Calculated properties

[r2SCAN+rVV10] rhombohedral Rb₃Cu₃P₂ (R3̄m, No. 166): energy spacing of the two uppermost valence bands = 0.13 eV
[r2SCAN] ThPaNi2As2 (P-3m1): ρλ along the worst axis = 35.7 ×10⁻¹⁶ Ω m²
[r2SCAN] orthorhombic TiCoIrPt (Pmmm, No. 47): ρλ along the worst axis = 27.3 ×10⁻¹⁶ Ω m²
[r2SCAN] tetragonal Ti₂In₃ (P4/m, No. 83): bulk modulus = 88 GPa
[r2SCAN] monoclinic Na₃Y₂ScS₆ (C2/m, No. 12): convex hull distance ΔE_hull = 8 meV atom⁻¹, cohesion energy = 4.86 eV atom⁻¹, mass per unit volume = 3.07 g/cm^3
[r2SCAN] monoclinic Pd₈BiTe₂ (C2/m, No. 12): spectral reflectance R(λ) at 450 nm = 51 %, spectral reflectance R(λ) at 550 nm = 57 %, spectral reflectance R(λ) at 633 nm = 58 %, spectral reflectance R(λ) at 650 nm = 59 %
[r2SCAN+rVV10] orthorhombic AgCuGe₂Te₄ (Fmm2, No. 42): N_4d(E_F) of Ag in states/(eV·Ag atom) = 0.058, N_3d(E_F) of Cu in states/(eV·Cu atom) = 0.15, N_4s(E_F) of Ge in states/(eV·Ge atom) = 0.092, N_4p(E_F) of Ge in states/(eV·Ge atom) = 0.14, N_5s(E_F) of Te in states/(eV·Te atom) = 0.016, N_5p(E_F) of Te in states/(eV·Te atom) = 0.26
[r2SCAN] K2TiF6 (Fm-3m): volume per atom = 15.6 A^3/atom [lab value: K2TiF6 (P-3m1): volume 14.63 Å³/atom (diffraction)]